DFT results

ZnAs2 [P21/c]
functional: r2SCAN+rVV10
bulk modulus: 63 GPa
lab value: bulk modulus = 56 GPa

B27 TiSi
functional: r2SCAN meta-GGA
density: 4.28 g/cm³
energy above competing phases: -45 meV/atom
cohesive energy: 5.46 eV/atom
states at Fermi level: 0.24 per eV per atom
lab value: density = 4.34 g/cm³ (orthorhombic, printed as specific gravity)

pyrochlore In2Mn2O7
functional: r2SCAN meta-GGA
net moment: 0.5 μB per atom

IrSnO4(1 0 0) surface [Cmmm]
functional: r2SCAN meta-GGA
work function: 5.8 eV

eta-Cu2Ti4O, no spin
functional: r2SCAN meta-GGA
energy of formation: -1.0 eV per atom

Ge2V3O8 [Cmce]
functional: HSE06 hybrid DFT
largest atomic moment: 2.07 μB
magnetisation: 0.00 T
lead of parallel spins over the best other order: -84 meV per magnetic atom

Co(NO3)2·2H2O [P21/c]
functional: r2SCAN+U
density: 2.47 g/cm³
energy above competing phases: -19 meV/atom

MnNbSi(11-20) surface [P-62m]
functional: r2SCAN meta-GGA
surface energy: 2.5 J/m²

InSiS3 [R-3]
functional: HSE06 hybrid DFT
computed band gap: 2.5 eV

Ge8Te7Se [R3m]
functional: r2SCAN+rVV10
density: 6.02 g/cm³
energy above competing phases: 37 meV/atom
cohesive energy: 3.35 eV/atom

Ca2Zn(PO4)2·2H2O [P-1]
functional: HSE06 hybrid DFT
computed least direct gap: 7.28 eV

rock-salt ZrC [Fm-3m]
functional: r2SCAN meta-GGA
volume: 13 Å³ per atom
lab value: volume = 12.98 Å³/atom (298 K, diffraction)

HfZr2Rh3 [Immm]
functional: r2SCAN meta-GGA
volume: 18 Å³ per atom

CoPO4 [Cc]
functional: r2SCAN+U+rVV10
net moment: 0.0 μB per atom

MnFeCo2 [Fm-3m]
functional: r2SCAN meta-GGA
density: 8.26 g/cm³
energy above competing phases: 19 meV/atom
cohesive energy: 4.54 eV/atom
states at Fermi level: 0.39 per eV per atom

Sc2NS [P63/mmc]
functional: r2SCAN meta-GGA
energy of formation: -2.1 eV per atom

VMg2O3 [P-3m1]
functional: r2SCAN+DMFT at 600 K, paramagnetic
largest instantaneous local moment along one axis by DMFT: 2.96 μB
paramagnet's largest lasting local moment along one axis by DMFT: 2.88 μB
gap of the paramagnet by DMFT: 3.29 eV

MnRbF4 [P21/c]
functional: r2SCAN+U
remark: the magnetic order is undecided
largest atomic moment: 3.27 μB
magnetisation: 0.51 T
lead of parallel spins over the best other order: 0.0 meV per magnetic atom
lab value: ordered moment = 2.97 μB (for Mn, 1.5 K, neutron powder diffraction)

Pd3Nb2 [I4/mmm]
functional: r2SCAN meta-GGA
density: 10.56 g/cm³
energy above competing phases: 76 meV/atom
cohesive energy: 5.35 eV/atom
states at Fermi level: 0.62 per eV per atom

Mo2Zr Laves phase(2 1 1) surface
functional: r2SCAN meta-GGA
work function: 3.8 eV

CoNb2 [I4/mcm]
functional: r2SCAN meta-GGA
net moment: 0.0 μB per atom

PdVTi2 [Fm-3m]
functional: r2SCAN meta-GGA
bulk modulus: 137 GPa

Co8H [P-3m1]
functional: PBEsol+DMFT at 600 K with a fixed double counting, paramagnetic
paramagnet's gap by DMFT: 0.0 eV
mass enhancement by DMFT: 2.03
electronic heat capacity coefficient γ by DMFT, per formula unit: 121.1 mJ/(mol K²)
largest instantaneous local moment along one axis by DMFT: 1.62 μB
paramagnet's largest lasting local moment along one axis by DMFT: 0.77 μB

CoMn2B2(0 4 1) surface [Cmmm]
functional: r2SCAN meta-GGA
work function: 4.5 eV

double perovskite Ba2ScNbO6 [Fm-3m]
functional: evGW0 from r2SCAN
least direct gap by evGW0: 4.91 eV

La3Tl [Pm-3m], (111) surface
functional: r2SCAN meta-GGA
work function: 3.1 eV

Au3Pd4Y [Pmma]
functional: derived from r2SCAN and from the RPA on formation and cohesion (on r2SCAN's orbitals)
disagreement between the RPA's formation energy and the functional's: 0.014 eV per atom

IrCs3O4 [I4/mmm]
functional: r2SCAN meta-GGA
volume: 23 Å³ per atom

PbCuY(20-23) surface [P63mc]
functional: r2SCAN meta-GGA
surface energy: 1.2 J/m²

In3NbTi4 [Cmmm], double counting: fixed, bands: pbesol, kelvin: 600
functional: PBEsol+DMFT at 600 K with a fixed double counting, paramagnetic
paramagnet's gap by DMFT: 0.0 eV
mass enhancement by DMFT: 1.20
electronic heat capacity coefficient γ by DMFT, per formula unit: 9.5 mJ/(mol K²)
paramagnet's largest lasting local moment along one axis by DMFT: 0.10 μB
largest instantaneous local moment along one axis by DMFT: 1.70 μB

Fe4Ni [I4/m], (231) surface
functional: r2SCAN meta-GGA
work function: 4.3 eV

chalcopyrite-type CuPN2
functional: HSE06, without spin-orbit coupling
computed band gap in the cell: 3.33 eV